Computed values

compound, symmetry, system, theory, remark, result, experiment
Lu2Y2GaN5, R-3m, on the lattice of Lu2In2GaN5, r2SCAN, -, calculated E_g 0.59 eV, -
Ta3NbNi2, Fmm2, -, PBEsol+DMFT, -, largest screened d-shell local moment in the paramagnetic phase 0.126 Bohr magnetons; largest unscreened (instantaneous) d-shell local moment 1.743 Bohr magnetons; quasiparticle mass renormalization 1.079, -
K2SCl6, "Fm-3m, no. 225", -, PET-MAD-S 1.6 (machine-learned potential), -, average volume per atom 25.5 Å³/atom, -
LaCoRh, "Imma, no. 74", in the unit cell of LaIrRh, PBEsol, -, lowest ω_opt(Γ) (< 0 if imaginary) 44.69 cm^-1, -
ZrPtIn, "P-62m, no. 189", -, WC, without LO-TO splitting, maximum zone-center phonon frequency (no LO-TO splitting) 207 cm^-1, -
ordered Rb0.5K0.5O, "C2/c, no. 15", -, HSE06, without LO-TO splitting, maximum zone-center phonon frequency (no LO-TO splitting) 887 cm^-1, -
InGa3As2Sb2, Amm2, at 4 GPa, B3LYP+SOC, "doubtful: the run may have ended in a false, metastable or unconverged electronic or spin state", calculated E_g 0.53 eV, -
Ba3SrNb2O9, "P-3m1, no. 164", uniaxially strained by +2% along [11-20], MACE-MPA-0 (machine-learned potential), -, average volume per atom 16.5 Å³/atom, unstrained Ba3SrNb2O9 (P63/mmc): volume = 16.33 Å³/atom (diffraction)
Cr3Si-type V3Pt, -, -, WC, -, D(E) averaged from about 0.2 eV below to about 0.2 eV above E_F 1.457 states/eV per atom, -
SrBi2HfO6, "R3, no. 146", -, r2SCAN+D3(BJ), -, calculated E_g 3.49 eV, -
Li2Ca2SbBi, "P-6m2, no. 187", -, rVV10, doubtful: the gap is so narrow that the bands may be inverted, m_e* 0.40 m_0, -
TiV3Mo2Ru2N4, "C2, no. 5", -, LDA, doubtful: it includes the strain energy of another functional's geometry, formation energy -0.77 eV per atom, -
CdAs2O6, P-31m, -, r2SCAN, -, mass density 5.937 g/cm³; mean NN distance 1.890 Å; unit-cell parameter a 4.853 Å; cell length c 4.913 Å; average distance from the Cd site to its 6 nearest neighbors 2.320 Å, "a = 4.827, c = 4.866 Å (293 K, diffraction)"
LiIrSe2, "P-3m1, no. 164", in the unit cell of LiIrS2, r2SCAN+D3(BJ)-ATM, doubtful, "relative permittivity ε_r (electronic contribution, averaged over directions) 14.71; n_∞ (orientational average) 3.836", -
antiperovskite Ca3SnO, Pm-3m, -1.5% uniaxial strain along [111], r2SCAN, -, average volume per atom 22.1 Å³/atom, unstrained Ca3SnO (Pm-3m): volume = 22.59 Å³/atom (diffraction)
SrGeCl6, "Fm-3m, no. 225", -, r2SCAN, without LO-TO splitting, maximum zone-center phonon frequency (no LO-TO splitting) 342 cm^-1, -
ScCuAu3Sn, "R3m, no. 160", -, GAM, -, average volume per atom 19.7 Å³/atom, -
TiW3, "Fm-3m, no. 225", -, PET-OMAD-S (machine-learned potential), -, G_Hill 70.49 GPa; isotropic Young's modulus in the Voigt–Reuss–Hill (VRH) scheme 192.7 GPa; stiffness matrix element C11 331.2 GPa; stiffness matrix element C12 195.6 GPa; stiffness matrix element C44 72.33 GPa; isotropic Poisson ratio (VRH) 0.367, -
ordered Ga0.6Al0.4As0.6P0.4, "Cm, no. 8", "[001], [010] shear strain component = +2.25%", r2SCAN, -, lowest ω_opt(Γ) (< 0 if imaginary) 74.56 cm^-1, -
Ba4Zr3PbO12, "Im-3m, no. 229", uniaxially strained by +1.6% along [111], r2SCAN, -, strain energy per atom 2.520 meV/atom; uniaxial tensile stress (negative in compression) 3.339 GPa, -
cesium arsenate, "P63, no. 173", -, LDA, doubtful: it includes the strain energy of another functional's geometry, formation energy -1.75 eV per atom, Cs3AsO4 (phase not stated): formation enthalpy = -1668.5 kJ/mol (298.15 K)
ordered ZrTaSi0.5Ge0.5, "Imma, no. 74", "(001)-plane biaxial strain: +2%, cell clamped out of plane", PET-OMAD-S (machine-learned potential), -, lowest ω_opt(Γ) (< 0 if imaginary) 51.04 cm^-1, -
KLaO2, "P63/mmc, no. 194", -, SevenNet-0 (machine-learned potential), -, lowest ω_opt(Γ) (< 0 if imaginary) 33.97 cm^-1, -
NaIrS2, "R3m, no. 160", -, MVS, -, calculated E_g 1.85 eV, -